DFT results

According to HISS, Mg4SSe3 (Amm2) has a volume of 25.2 Å³ per atom.
According to HSE06 hybrid DFT, F6FeMg (R-3) (+0.8% equibiaxial strain in (0001)) has a net spin moment of 0.50 μ_B/atom.
At the rVV10 level, CrMo2S2Se4 (P3m1) (-3% equibiaxial strain in (0001)) (remark: not the ground state; doubtful; without LO-TO splitting) shows a top zone-centre optical mode of 462 cm-1.
According to DFT (PBEsol), SrFeIrSe6 (P312) has a net spin moment of 0.12 μ_B/atom.
According to DFT (PBEsol), HfPbPd (F-43m) has a lowest q = 0 optical phonon frequency ν_opt (minus sign if imaginary) of 127.7 cm-1 and a birefringence (n_e − n_o) of 0.000.
At the evGW0@PBEsol level, CaTeO4 (P2/c) (on the lattice of CaWO4) shows a calculated direct band gap of 4.847 eV.
At the DFT (PBEsol) level, Ru3Ti (Pm-3m) shows a volume of 13.8 Å³ per atom.
According to PBEsol+D3(BJ), Au3RbS2 (P-3m1) (same cell size and shape as RbAu3Se2) (remark: doubtful: it relaxed to a cell whose proportions differ from the given one's by over 8%) has a calculated direct band gap of 1.696 eV.
At the AM05 level, Ag2O3 (Fdd2) (+1.5% uniaxial strain along [001]) shows a volume of 12.6 Å³ per atom. As measured, unstrained Ag2O3 (Fdd2) has a volume of 12.36 Å³/atom (diffraction).
At the r2SCAN meta-GGA level, MoSi2-type PdTi2 (-3% equibiaxial strain in (100)) (remark: without LO-TO splitting) shows a top zone-centre optical mode of 330 cm-1.
At the DFT-LDA level, BaSeSnTe (Pmm2) shows a direction-averaged hole mass m_h (harmonic mean) of 0.140 mₑ.
At the DFT (PBEsol) level, Hf2RhZr (P4/mmm) (remark: doubtful) shows an electron-phonon coupling constant λ of 0.743.
At the HSE12 level, Nb3Sn (Pm-3n) (same cell size and shape as Mo3Sn) shows an electronic DOS in a window of about ±0.2 eV centered on the Fermi energy of 1.041 states/eV per atom.
According to DFT (PBEsol), Ni3Zr5 (P4/mmm) has a lowest q = 0 optical phonon frequency ν_opt (minus sign if imaginary) of 51.69 cm-1.
At the HSE12 level, AlBa2O6Ru (Fm-3m) ([110], [001] shear strain component = +1.5%) (remark: not the ground state; without LO-TO splitting) shows a top zone-centre optical mode of 763 cm-1.
At the r2SCAN meta-GGA level, Ba2O6RhV (Fm-3m) (remark: without LO-TO splitting) shows a top zone-centre optical mode of 705 cm-1.